Computed values

Compound	Symmetry	System	Functional	Volume per atom [Å³/atom]	experimental value
CaAuAs	P-6m2	-	PBEsol+D3(BJ)	21.2	-
Sc$_{3}$Mn$_{2}$IrSnGe$_{2}$	Amm2	-	PBEsol	17.0	-
Ta4WMo3	C2/m	-	r²SCAN	16.7	-
CO2	P42/mnm	-	HSE06+D3	15.2	CO2 (Pa-3): volume 14.82 Å³/atom (150 K, diffraction)
In$_{3}$P$_{2}$As	P$\bar{4}$m2	P$\bar{4}$m2 ordering, 22% unlike pairs	PET-OMAD-S (machine-learned potential)	26.3	-
Ga5Al3P8	Amm2	-	MACE-MPA-0 (machine-learned potential)	20.8	-
Gd2CN2O2	P-3m1	-	PBEsol	14.2	-
Ti$_{3}$Ru$_{2}$Ir	I4/mmm	I4/mmm ordering, 56% unlike pairs	PBEsol	14.2	-
NiAs-type TiSe	-	-	LDA	16.2	volume 17.06 Å³/atom (diffraction)
W$_{2}$CrMn$_{3}$	R$\bar{3}$m	-	PBEsol	12.2	-
ordered In$_{0.875}$Ga$_{0.125}$Se$_{0.5}$S$_{0.5}$	P3m1	+1.5% uniaxial deformation along [0001]	PET-OMat-S+D3(BJ) (machine-learned potential)	27.6	-
MgAl$_{2}$GeN$_{4}$	I$\bar{4}$2m	-	r²SCAN	11.0	-
SnBi$_{4}$S$_{7}$	Cm	-	rev-vdW-DF2	25.9	-
ordered Mo$_{0.5}$W$_{0.5}$O$_{3}$	P4mm	-	PBEsol	13.9	-
tetrataenite (NiFe)	-	-	vdW-DF2	12.3	volume 11.49 Å³/atom (diffraction)
DyCuOSe	P4/nmm	-	MACE-MPA-0 (machine-learned potential)	16.6	-
LiTaO$_{3}$	Fd$\bar{3}$m	-	MACE-MPA-0 (machine-learned potential)	14.2	LiTaO3 (R3c): volume 10.57 Å³/atom (293 K, diffraction)
Mg$_{2}$Hg$_{2}$BeZn$_{3}$S$_{8}$	Pm	-	PET-OMAD-S (machine-learned potential)	20.7	-
Ti$_{3}$NbN	Pm$\bar{3}$m	-	PET-OMat-S (machine-learned potential)	14.7	-
Zr$_{2}$AlC MAX phase	P6$_{3}$/mmc	-	PBEsol	17.0	-
YAgS$_{2}$	C2/m	-	r²SCAN	23.4	-
ZrMg2Ga	I4/mmm	-	OFR2	20.0	-
ordered GaAs$_{0.4}$Sb$_{0.6}$	R3m	(0001) biaxial strain, ε = -0.75%	CHGNet 0.3.0 (machine-learned potential)	27.1	-
TiFeN	P4/nmm	-	rMS-RPBEl	10.5	-